PET-OMAD-S (machine-learned potential) run on monoclinic Nb6C5 finished: volume = 12.0 Å³ per atom [lab value: volume = 12.00 Å³/atom (diffraction)]
PET-OMat-S (machine-learned potential) run on monoclinic TaVMo8Ge3Si3 in C2 finished: volume = 14.8 Å³ per atom
LDA run on tetragonal CuCoAl2 in P4/mmm finished: volume = 11.7 Å³ per atom
r2SCAN+rVV10 run on trigonal WSiC2 in P3m1 finished: volume = 11.4 Å³ per atom
PET-OMAD-S (machine-learned potential) run on ZnCd3TeSe2S in Cm finished: volume = 27.1 Å³ per atom
MACE-MPA-0 (machine-learned potential) run on cubic La3YAl4O12 in Im-3m finished: volume = 10.9 Å³ per atom
PET-MAD-S 1.6 (machine-learned potential) run on orthorhombic SnSSe in Imma finished: volume = 25.3 Å³ per atom
PBE+D3(BJ) run on monoclinic Ga6Te4SeS in Cm finished: volume = 27.9 Å³ per atom
PBE run on orthorhombic Al3As2P in Cmc21 finished: volume = 22.6 Å³ per atom
PBEsol run on orthorhombic PdPtSi2 in Pmc21 finished: volume = 14.7 Å³ per atom
PBEsol run on orthorhombic HfO2 in P21212 finished: volume = 10.6 Å³ per atom [lab value: HfO2 (P21/c): volume = 11.53 Å³/atom (diffraction)]
CHGNet 0.3.0 (machine-learned potential) run on orthorhombic Nb2O5 in Pmmn finished: volume = 14.6 Å³ per atom [lab value: Nb2O5 (C2/c): volume = 11.91 Å³/atom (diffraction)]
LDA run on K2AgInCl6 in Fm-3m finished: volume = 25.7 Å³ per atom
MACE-MPA-0 (machine-learned potential) run on VCrPt4 in C2/m (remark: not the ground state) finished: volume = 14.7 Å³ per atom
MACE-MPA-0 (machine-learned potential) run on monoclinic TaSbO5 in Cc finished: volume = 12.2 Å³ per atom
PBE run on cubic Hg4TeSe3 in P-43m finished: volume = 32.3 Å³ per atom